DFT results

Formula  Space group  Case  Method  Remark  Average volume per atom [Å³/atom]  observed
DyLaRu6C4  P6/mmm  +2.4% biaxial strain in the (11-20) plane  PET-OMat-S (machine-learned potential)  -  13  -
rock-salt VN  Fm-3m  -  DFT-r2SCAN  -  9  volume 8.77 Å³/atom (diffraction)
RbCaBr2I  Pmma  -2.4% uniaxial strain along [001]  DFT-PBE  -  41  -
Mg2Cu3O5  I-4m2  -  SevenNet-0 (machine-learned potential)  -  12  -
KYTi2O6  P4/mmm  -  DFT-PBEsol  -  11  -
Hg2SeTe  P3m1  +2.4% uniaxial strain along [11-20]  DFT (LDA)  -  31  -
hexagonal close-packed Al  -  -0.5% biaxial strain in the (0001) plane  DFT-PBE  -  17  unstrained Al (Fm-3m): volume 16.60 Å³/atom (diffraction)
TiHf2TaSi4  Pmmm  -  PET-OMat-S (machine-learned potential)  -  17  -
WMo  Cmmm  -  SCAN  -  16  -
MgCdZn2O4  Cm  +1.5% uniaxial strain along [010]  PW91  -  13  -
CsK2  P63/mmc  -  DFT-PBEsol  -  71  -
SnSiGe2  R3m  -1.6% uniaxial strain along [0001]  PET-MAD-S 1.6 (machine-learned potential)  -  25  -
zinc-blende BP  F-43m  -1.5% biaxial strain in the (111) plane  DFT-PBE  -  11  unstrained BP (F-43m): volume 11.77 Å³/atom (diffraction)
CoNi  P63/mmc  -  DFT-r2SCAN  -  11  -
ZrSn3C4  P-43m  -  DFT-PBEsol  -  16  -
Li6CS  P-6m2  -  DFT-r2SCAN  doubtful  12  -
Sr2HfRuO6  P4/mcc  -  SevenNet-0 (machine-learned potential)  -  13  -
TiNbAl6  Cmmm  -0.5% uniaxial strain along [100]  PET-OMat-S (machine-learned potential)  -  16  -
Bi2TiAlO6  I4/m  -  DFT (LDA)  -  11  -
NbWAsP3  Cm  at 16 GPa  DFT-PBEsol  -  14  -
NbZrGe2O8  P-4m2  at 4.5 GPa  SevenNet-l3i5 (machine-learned potential)  -  11  -
ScSe  F-43m  -  PBE+D3(BJ)  -  27  ScSe (Fm-3m): volume 20.09 Å³/atom (diffraction)
Er3Ho9Mn2Bi4  Pm  -  DFT-PBE  -  28  -
Sn3GeO8  Immm  -  SevenNet-0 (machine-learned potential)  -  12  -